Computed values

r2SCAN gives SnPbSi2Ge4 [I-4] (+1% biaxial strain in the (001) plane) a lattice constant a of 5.943 Å, a unit-cell edge length c of 11.54 Å, a ρ_calc of 5.481 g/cm^3, a mean NN distance of 2.486 Å, a shortest Si–neighbor distance in the first coordination shell of 2.417 Å and a first-shell Si bond distance (max.) of 2.426 Å. r2SCAN gives Ge3SeTe2 [C2/m] (under 2 GPa) a lattice constant a of 7.095 Å, a lattice parameter b of 12.29 Å, a unit-cell edge length c of 7.083 Å, a ρ_calc of 6.299 g/cm^3, a mean NN distance of 2.852 Å and a shortest Se–neighbor distance in the first coordination shell of 2.820 Å. PBE predicts that Co3AuP6 [R-3m] has a lattice constant a of 3.768 Å and a unit-cell edge length c of 34.12 Å. PBE+U gives Mn4CrB3O10 [Cm] a lattice constant a of 7.707 Å, a lattice parameter b of 15.49 Å, a unit-cell edge length c of 3.224 Å and a lattice angle β of the conventional cell of 99.40 deg. PBEsol gives Hf3ZrO8 [P-4m2] a lattice constant a of 3.570 Å, a unit-cell edge length c of 10.30 Å, a ρ_calc of 9.543 g/cm^3, a mean NN distance of 2.069 Å, a shortest Hf–neighbor distance in the first coordination shell of 2.066 Å and a first-shell Hf bond distance (max.) of 2.068 Å. PBE gives ScInN2 [R-3m] a lattice constant a of 3.283 Å, a unit-cell edge length c of 15.75 Å, a ρ_calc of 6.366 g/cm^3, a mean NN distance of 2.286 Å, a shortest Sc–neighbor distance in the first coordination shell of 2.265 Å and a first-shell Sc bond distance (max.) of 2.265 Å. PBE gives SrCu2O3 [Cmmm] (-3% isotropic strain within the (001) plane) a lattice constant a of 3.862 Å, a lattice parameter b of 11.23 Å, a unit-cell edge length c of 3.638 Å, a ρ_calc of 5.529 g/cm^3, a mean NN distance of 1.992 Å and a shortest Cu–neighbor distance in the first coordination shell of 1.857 Å. As measured, SrCu2O3 (Cmmm) has a = 3.931, b = 11.563, c = 3.493 Å (powder, diffraction, on the paper's own axes). PBEsol predicts that In2AsSb [P-4m2] has a lattice constant a of 4.451 Å, a unit-cell edge length c of 6.280 Å, a ρ_calc of 5.690 g/cm^3 and a mean NN distance of 2.695 Å.